Computed values

In experiments on ScB2 (P6/mmm), the formation enthalpy is -307 kJ/mol, or -1.06 eV/atom (298 K, solute-solvent drop calorimetry).
Q: What does DFT-r2SCAN give for AlB2-type scandium diboride?
A: The energy of formation is -0.9 eV/atom.

Q: What does DFT-r2SCAN give for lanthanum tantalum oxynitride (space group C2)?
A: The energy of formation is -2.2 eV/atom.